Simulation summary

- MgCd3S4 (Amm2): GGA-PBE volume per atom 25 Å³ per atom
- Zr3HfN4 (C2/m, #12): GGA-PBEsol volume per atom 12 Å³ per atom
- BiTlSe2 (R-3m, #166), at p = 1.5 GPa: MACE-MPA-0 (machine-learned potential) volume per atom 30 Å³ per atom
- Al2B2N3Sb (P3m1): PBE+D3(BJ) volume per atom 11 Å³ per atom
- TiZrPb2O6 (Pmm2, #25), under biaxial strain of +1.5% in the (010) plane: GGA-PBEsol volume per atom 14 Å³ per atom
- Ta2LiKO6 (R32, #155): SevenNet-l3i5 (machine-learned potential) volume per atom 12 Å³ per atom
- AlScO3 (R3c, #161): GGA-PBE volume per atom 10 Å³ per atom [measured: AlScO3 (Pnma): volume = 9.30 Å³/atom (283 K, diffraction)]
- rock-salt VC (Fm-3m), at 20 GPa: GFN1-xTB (tight binding) volume per atom 8 Å³ per atom [measured: VC (Fm-3m) at ambient pressure: volume = 9.14 Å³/atom (diffraction)]
- InGa2PSb2 (I-4m2): LDA volume per atom 27 Å³ per atom
- SnNaSb (P63mc, #186): GGA-PBEsol volume per atom 31 Å³ per atom
- PbBPF10 (P-62m, #189): GGA-PBEsol volume per atom 14 Å³ per atom
- Pb2TeS (R-3m, #166): LDA volume per atom 29 Å³ per atom